DFT results

At the strained cells' levels (r2SCAN, without spin-orbit coupling) level, indium(II) sulfide (P63/mmc, hexagonal) shows a valence-band deformation potential of 2.6 eV. At the r2SCAN+rVV10 level, the (33-1) surface of Au2InTe3 (Cc) shows a surface energy of 0.36 J m-2. According to B3LYP, CuMg2GaS4 (Pmn21, orthorhombic) has a static relative permittivity of 7.6. According to Boltzmann equation in r2SCAN, Ruddlesden-Popper Ba2SnO4 (I4/mmm) has a wave-like tunneling fraction of the lattice thermal conductivity at room temperature from the Boltzmann transport equation with r2SCAN of 3.49 %, a r2SCAN Boltzmann-transport lattice thermal conductivity anisotropy (highest/lowest direction) at room temperature of 1.34, a lattice thermal conductivity along the least conductive direction at room temperature (BTE, r2SCAN) of 4.99 W m-1 K-1, a r2SCAN BTE mode-averaged phonon linewidth normalized by frequency at room temperature of 2.32 % and a r²SCAN-calculated mean κph at room temperature of 6.12 W m-1 K-1. According to DFT (r2SCAN), zircon-type hafnium(IV) silicate has a lattice thermal conductivity κa at 600 K from r2SCAN BTE calculations of 9.06 W m-1 K-1, a phonon thermal conductivity along b at 600 K from r²SCAN Boltzmann transport calculations of 9.06 W m-1 K-1, a r2SCAN BTE lattice thermal conductivity along c at 600 K of 10.36 W m-1 K-1, a phonon MFP at 50% of cumulative κL at 600 K from the Boltzmann transport equation with r2SCAN of 33.9 nm, an average lattice thermal conductivity κL at 600 K without isotope scattering (Boltzmann transport equation, r2SCAN) of 9.53 W m-1 K-1 and a 4ph scattering rate Γ_4ph normalised by the total rate for heat-carrying modes at 600 K (BTE with r2SCAN force constants) of 7.0 %. According to r2SCAN, for its lowest face, AuZnGa (F-43m, cubic) has a surface energy γ of 0.79 J m-2 and a work function of 4.29 eV. Measurements on EuVO4 (I41/amd) find a bulk modulus of 119 GPa (powder, high-pressure X-ray diffraction in methanol-ethanol-water). According to DFT (r2SCAN), tetragonal europium(III) vanadate (I41/amd, tetragonal) has a bulk modulus B of 124 GPa. According to AMSET (on r2SCAN's bands), Ba5In4Te4S7 (Imm2) has an electron drift mobility in the photodiode of 66.9 cm² V⁻¹ s⁻¹ and a photodiode hole mobility μh of 8.3 cm² V⁻¹ s⁻¹. According to hybrid DFT (HSE06), Cu2BeGeTe4 (I-4) has a calculated direct band gap of 1.03 eV and a calculated band gap with SOC of 0.47 eV. At the DD-r2SCANH with spin-orbit coupling level, RbBiO2 (C2/c, monoclinic) shows a DD-r2SCANH minimum direct gap minus fundamental gap of 0.00 eV. According to DFT (r2SCAN), KNi2In9 (P6/mmm, hexagonal) has a crystal density of 6.88 g/cm^3, an energy relative to competing phases of 11 meV/atom, an atomization energy per atom of 2.84 eV/atom and a density of states at the Fermi energy of 0.30 per eV per atom. At the spin-polarised G0W0@HSE06 (with r2SCAN+U's spin-orbit coupling added) level, ZnFe(CO3)2 (R-3, rhombohedral) (start: HSE06) shows a fundamental gap from one-shot GW on top of HSE06 including spin–orbit effects of 5.25 eV, a splitting between majority- and minority-spin CBMs (HSE06-based G0W0, SOC included) of 0.00 eV and an onset of unoccupied d states measured from EC (G0W0+SOC, HSE06 starting point) of 0.29 eV. At the r2SCAN+U level, double perovskite Ca2CoTaO6 shows a cell volume per atom of 11.0 Å3/atom. At the DFT (r2SCAN) level, the YMoB4 (010) surface (Pbam, orthorhombic) shows a surface energy of 2.76 J m-2. According to DFT (r2SCAN), Ca2Rh3Si (R-3m) has a cell volume per atom of 17.1 Å3/atom. At the an optimally tuned hybrid with spin-orbit coupling level, La3SnS6 (Cm, monoclinic) shows a calculated band gap of 1.40 eV. In experiments on CdGeP2 (I-42d), the thermal conductivity is 11 W/(m K) (298 K). At the Boltzmann equation in r2SCAN+rVV10 level, chalcopyrite cadmium germanium diphosphide (I-42d, tetragonal) shows a wave-like tunneling fraction of the lattice thermal conductivity at room temperature from the Boltzmann transport equation with r2SCAN of 0.99 %, a r2SCAN Boltzmann-transport lattice thermal conductivity anisotropy (highest/lowest direction) at room temperature of 1.05, a lattice thermal conductivity along the least conductive direction at room temperature (BTE, r2SCAN) of 13.61 W m-1 K-1, a r2SCAN BTE mode-averaged phonon linewidth normalized by frequency at room temperature of 0.67 % and a κl,avg (300 K, phonon BTE, r2SCAN) of 14.03 W m-1 K-1. At the DFT (r2SCAN) level, YWN3 (C2/c) shows a calculated band gap of 2.71 eV. In the lab, Y3GaO6 (Cmc21) shows a band gap of 5.49 eV (powder, UV-visible absorption). At the hybrid DFT (HSE06) level, Y3GaO6 (Cmc21, orthorhombic) shows a calculated band gap of 5.48 eV. According to r2SCAN+rVV10, Mg2SeS (P-4m2, tetragonal) has a crystal density of 2.74 g/cm^3, an energy relative to competing phases of 48 meV/atom and an atomization energy per atom of 3.89 eV/atom. At the r2SCAN+rVV10, from the optical spectrum level, Mo9NiSi6 (I-42m, tetragonal) shows a Drude plasma frequency of 2.21 eV. According to r2SCAN+rVV10, magnesium chromate(VI) (Cmcm, orthorhombic) has a magnetic moment per atom of 0.00 Bohr magnetons per atom. According to r2SCAN's bands fitted to HSE06's (with spin-orbit coupling), Ag2BeSiTe4 (I-4, tetragonal) (temperature: 600, bands: hse06, doping: 19) has a HSE06+SOC band gap of the bands used (negative for band overlap) of 1.53 eV. According to DFT (r2SCAN), Fe13Ga3 (Amm2, orthorhombic) has a median-to-maximum ratio of the plasma frequencies along the three principal axes of 0.96, a solar absorptance of a flat surface of 37 %, a T_vis (daylight, 10 nm thick film) of 28 %, a localised surface plasmon Q factor (−ε1/ε2) for 633 nm light of 0.23, a reflectivity R(λ = 633 nm) of 56 % and a reflectance contrast between polarisations at 633 nm of 3 points. According to DFT (r2SCAN), magnesium gallium sulfide (C2/c, monoclinic) has a magnetic moment per atom of 0.00 Bohr magnetons per atom. According to DFT (r2SCAN), Zr5Se4 (I4/m) has a ΔHf of -1.28 eV/atom. According to evGW0 from r2SCAN, Bi2In2Se5 (P3m1, trigonal) has an evGW0 direct band gap of 1.03 eV. Measurements on Pb2CrO5 (C2/m) find a refractive index of 2.65 (phoenicochroite, at 589 nm, greatest principal value). At the r2SCAN0, of the electrons alone, at long wavelengths level, Pb2CrO5 (C2/m) shows a birefringence of 0.125 and an index of refraction of 2.085. According to DFT (PBEsol), NiAs-type palladium monoantimonide (wavelength: 633, thickness: 10) has a color coordinate difference a* − b* of -13.2. According to DFT (r2SCAN), RuIr3 (I4/mmm, tetragonal) has a magnetic moment per atom of 0.00 Bohr magnetons per atom. At the r2SCAN+rVV10 level, ZrOTe (P4/nmm, tetragonal) shows a crystal density of 6.50 g/cm^3, an energy relative to competing phases of 24 meV/atom and an atomization energy per atom of 6.16 eV/atom. According to DFT (r2SCAN), La4IrO7 (C2/m, monoclinic) has a ΔHf of -3.15 eV/atom.